Calculated properties

Cu3Au-type Ag$_3$In
functional: PBE
formation energy from the elements: 0.0 eV atom⁻¹

ordered Mg$_{0.4}$Zn$_{0.6}$O [I$\bar{4}$m2], under 3 GPa pressure
functional: MACE-MPA-0+D3(BJ) (machine-learned potential)
volume: 12 A^3/atom

2H-AgGaO$_2$, biaxial ε$_∥$ = -1.2%, (0001) plane
functional: PBE+D3
calculated E$_{gap}$: 0.6 eV
experimental value: unstrained AgGaO2 (R-3m): optical gap 2.4 eV (powder, optical onset)

ordered Ga$_{0.25}$Al$_{0.75}$N [Pmm2]
functional: PBEsol
formation energy from the elements: -1.1 eV atom⁻¹

Mg$_2$H$_2$O$_3$, sheet, +1.5% equibiaxial in-plane strain
functional: PET-OMat-S+D3(BJ) (machine-learned potential)
remark: without LO-TO splitting
highest-frequency Γ mode without LO–TO splitting: 3839 1/cm

In$_2$GaAl$_2$P$_5$ [Cm], biaxial ε$_∥$ = -1%, (010) plane
functional: PBE
energy difference ΔE with respect to the unstrained lattice: 2.201 meV atom⁻¹
average of the two in-plane principal stresses (tension taken as positive): -1.509 GPa

fcc Ag
functional: RPBE
volume: 19 A^3/atom
experimental value: volume 16.87 Å³/atom (diffraction)

Al$_2$Ru [Fm$\bar{3}$m]
functional: PBE
mean density of states in a window of roughly ±0.2 eV centred on E$_F$: 0.424 states/eV per atom
average Fermi velocity: 7.448 10⁵ m/s

CaSrZr2O6 [Cmmm]
functional: SCAN
orientationally averaged effective hole mass (harmonic average): 1.293 m_e

LaVAs$_2$Cl$_2$ [Pm]
functional: r2SCAN+rVV10
remark: doubtful: it includes the strain energy of another functional's geometry
formation energy from the elements: -1.1 eV atom⁻¹

SbGaSe$_2$Te [Cm]
functional: LDA
remark: doubtful: it includes the strain energy of another functional's geometry
formation energy from the elements: -0.2 eV atom⁻¹

CuFeP [P$\bar{6}$2m]
functional: vdW-DF
magnetic moment: 0.7 Bohr magnetons per atom